We ran PBEsol on monoclinic LiAuH2S2 (Pm, no. 6) and found that its directionally averaged hole effective mass (harmonic mean) is 0.322 m₀.
When tetragonal Nd2NiO4 (I4/mmm, no. 139) is calculated with r2SCAN, the density of states N(E) averaged over approximately E_F ± 0.2 eV is 1.352 states/eV per atom, the spin polarization near the Fermi level is 76.16 % and the maximum atom-resolved spin moment is 2.574 Bohr magnetons. Experimentally, Nd2NiO4 (low-temperature tetragonal (LTT) Ruddlesden-Popper, P42/ncm) has an ordered moment of 3.2 μB (powder, for Nd, 1.5 K, earlier experiment).
When TaNbSn4 (I422) is calculated with HSE06, the bulk modulus B is 112 GPa.
When β-CuCNS (P6_3mc, no. 186) (strained +3.38% in shear between [0001] and [11-20]) is calculated with HSE06, the average nearest-neighbor distance ⟨d_NN⟩ is 1.476 Å, the distance from sulfur to the closest atom in its first coordination shell is 1.656 Å and the longest S–X distance (X = first-shell neighbor) is 1.656 Å.